Computed values

BaInVF6 [P3m1], magnetic ordering: UUD / DFT-PBEsol / maximum atom-resolved spin moment 1.473 μB / total energy difference ΔE relative to the FM-initialised state 0.204 meV per V atom
2H-YCuO2 / DFT-r2SCAN / 50th-percentile optical transition energy 6.786 eV
FeIn [P6/mmm], all spins aligned parallel / DFT-PBEsol / a-axis length 5.203 Å / cell length c 4.465 Å / D_calc 8.122 g/cm^3 / average nearest-neighbour interatomic distance 2.631 Å
Y3ZnN [P4/mmm] / WC / near-Fermi-level density of states (DOS, window half-width ≈ 0.2 eV) 1.041 states/eV per atom
SnGe3O6 [R3] / r2SCAN+rVV10 / ΔE_f -1.60 eV/atom
ZrIr2Au [P4/mmm] / v2-sregTM / near-Fermi-level density of states (DOS, window half-width ≈ 0.2 eV) 0.757 states/eV per atom / mean carrier speed at the Fermi energy 3.346 10⁵ m/s
HfScIr2 [Pm-3m] / DFT (LDA) (remark: doubtful: it includes the strain energy of another functional's geometry) / ΔE_f -0.99 eV/atom
YGa5AlN7 [R3m], constrained to the YSc5AlN7 lattice / DFT-HSE06 / calculated band gap 1.36 eV
K2ScTlCl6 [R3] / DFT-HSE06 / calculated band gap 4.87 eV
Al3Ga4N4As3 [Imm2] / OFR2 (remark: doubtful: it includes the strain energy of another functional's geometry) / ΔE_f -0.43 eV/atom
Sn4Si3 [R3m] / DFT-r2SCAN / average volume per atom 28.3 Å^3/atom
YFeC2 [Amm2] / DFT-r2SCAN / net magnetic moment μ 0.44 Bohr magnetons per atom
Hf2PtGe [P21/m], +1.5% biaxial strain in the (001) plane / DFT-r2SCAN / maximum first-shell Ge–neighbour separation r_max 3.041 Å / lattice strain Δd/d_0 of the (001) planes -1.847 %
BaLa2Ir [R-3m] / DFT-r2SCAN / average volume per atom 41.3 Å^3/atom
Pt5Ag3 [Amm2] / optPBE-vdW (remark: doubtful: it includes the strain energy of another functional's geometry) / ΔE_f -0.01 eV/atom
D022 NbPd3 [I4/mmm], -1.2% biaxial strain in the (001) plane / SCAN / average volume per atom 14.9 Å^3/atom [lab value: unstrained NbPd3 (I4/mmm): volume 14.90 Å³/atom (diffraction)]